{"formula": "AgHgAsTe3", "sg": "Cc", "xc": "r2SCAN+rVV10", "shear modulus [GPa]": 15, "Young's modulus [GPa]": 38}
{"formula": "Li₂Co₃S₄", "sg": "No. 15", "case": "transition: Néel", "xc": "r2SCAN fit to orders", "Curie-Weiss temperature by the fit to orders [K]": -852}
{"formula": "CsSbBr6", "sg": "C2/c", "xc": "DFT (r2SCAN)", "formation energy [eV per atom]": -0.94}
{"formula": "RbSb₂F₇", "sg": "No. 12", "xc": "DFT (r2SCAN)", "formation energy [eV per atom]": -2.60}
{"formula": "In₃Hf₄Ta₃O₂₀", "sg": "No. 2", "xc": "r2SCANh", "formation energy [eV per atom]": -3.10}
{"formula": "Li₂CoCrO₄", "sg": "No. 74", "xc": "r2SCANh", "theoretical least direct gap [eV]": 3.08, "density [g/cm³]": 4.77}
{"formula": "PbZnTeO₆", "sg": "No. 102", "xc": "r2SCAN+rVV10", "formation energy [eV per atom]": -1.24}
{"formula": "UXeF9", "sg": "P-1", "xc": "r2SCAN+D4", "formation energy [eV per atom]": -2.39}
{"formula": "CaCu5-type lanthanum pentanickel", "xc": "DFT (r2SCAN)", "density [g/cm³]": 8.56, "energy above competing phases [meV/atom]": -33, "cohesive energy [eV/atom]": 4.77, "states at Fermi level [per eV per atom]": 0.70, "experiment": "density 8.3 g/cm³"}
{"formula": "CsRbO", "sg": "No. 160", "xc": "hybrid DFT (HSE06)", "theoretical least direct gap [eV]": 2.84}
{"formula": "BaLuO2Cl", "sg": "Cmcm", "xc": "hybrid DFT (HSE06)", "volume [Å³ per atom]": 19.9}
{"formula": "Cs₂LiScAu₆", "sg": "No. 225", "xc": "r2SCAN+rVV10", "volume [Å³ per atom]": 27.3}
{"formula": "Mn2TeSe", "sg": "R-3m", "xc": "DFT (r2SCAN)", "largest atomic moment [μB]": 4.35, "magnetisation [T]": 0.00, "lead of parallel spins over the best other order [meV per magnetic atom]": -95}
{"formula": "ReFeB", "sg": "No. 62", "xc": "DFT (r2SCAN)", "shear modulus [GPa]": 135.6, "Young's modulus [GPa]": 352}
{"formula": "MgCoO₂", "sg": "No. 12", "xc": "DFT (r2SCAN)", "volume [Å³ per atom]": 9.4}
{"formula": "Cs₂MgScCl₆", "sg": "No. 187", "xc": "r2SCAN+rVV10", "magnetic moment [μB per atom]": 0.00}
{"formula": "Li₂SrOs₂O₇", "sg": "No. 139", "case": "element: Os", "xc": "PBEsol+U+V", "mean U by linear response [eV]": 4.63, "mean V to the ligands by linear response [eV]": 1.33, "d share of the valence-band top by PBEsol+U+V [%]": 31}
{"formula": "MoBeB", "sg": "P-6m2", "xc": "DFT (r2SCAN)", "shear modulus [GPa]": 212.3, "Young's modulus [GPa]": 502}
{"formula": "LiCuTe", "sg": "F-43m", "xc": "DFT (r2SCAN)", "volume [Å³ per atom]": 20.0}
{"formula": "KMg₂(CO₃)₂(HCO₃)·2H₂O", "sg": "No. 1", "xc": "PBE0", "theoretical band gap [eV]": 7.19}
{"formula": "ScRh2Be", "sg": "P4/mmm", "xc": "DFT (r2SCAN)", "magnetic moment [μB per atom]": 0.00}
{"formula": "UIrPtAlSi", "sg": "No. 129", "xc": "DFT (r2SCAN)", "magnetic moment [μB per atom]": 0.00}
{"formula": "K5Ag2Se2Cl3", "sg": "P-3m1", "xc": "hybrid DFT (HSE06)", "theoretical least direct gap [eV]": 1.42}
{"formula": "SmBi", "sg": "Fm-3m", "xc": "DFT (r2SCAN)", "formation energy [eV per atom]": -1.19, "experiment": "formation enthalpy -215.9 kJ/mol (powder, 300 K, direct isoperibolic reaction calorimetry)"}
{"formula": "RbFeBrCl₂", "sg": "No. 72", "xc": "a study of an altermagnet's splitting in HSE06 (with r2SCAN's k-mesh correction)", "remark": "from a coarse k-mesh", "mean altermagnetic splitting in HSE06 [eV]": 0.060}
{"formula": "KAgCrO₄", "sg": "No. 1", "case": "spin polarization neglected", "xc": "r2SCAN+U", "theoretical least direct gap [eV]": 1.90}
{"formula": "LaNi2Ga2", "sg": "I4/mmm", "xc": "DFT (LDA)", "theoretical band gap [eV]": 0.00}
{"formula": "perovskite SrPdH₃", "xc": "DFT (r2SCAN)", "theoretical band gap [eV]": 0.00}
{"formula": "calcium sulphate", "sg": "No. 88", "xc": "hybrid DFT (HSE06)", "formation energy [eV per atom]": -2.23, "experiment": "CaSO4 (beta soluble): formation enthalpy -1420.8 kJ/mol"}
{"formula": "lanthanum vanadite", "sg": "No. 166", "case": "double counting: following, kelvin: 600", "xc": "PBEsol+DMFT at 600 K, paramagnetic", "paramagnet's gap by DMFT [eV]": 0.0, "paramagnet's largest lasting local moment along one axis by DMFT [μB]": 1.8, "largest instantaneous local moment along one axis by DMFT [μB]": 2.10, "experiment": "LaVO3 (perovskite, Pnma): optical gap 1.0 eV (approximate value)"}
{"formula": "ZrAg₂Cd", "sg": "No. 225", "xc": "DFT (r2SCAN)", "magnetic moment [μB per atom]": 0.00}
{"formula": "BeHBO₃", "sg": "No. 4", "xc": "DFT (PBE)", "volume [Å³ per atom]": 7.2}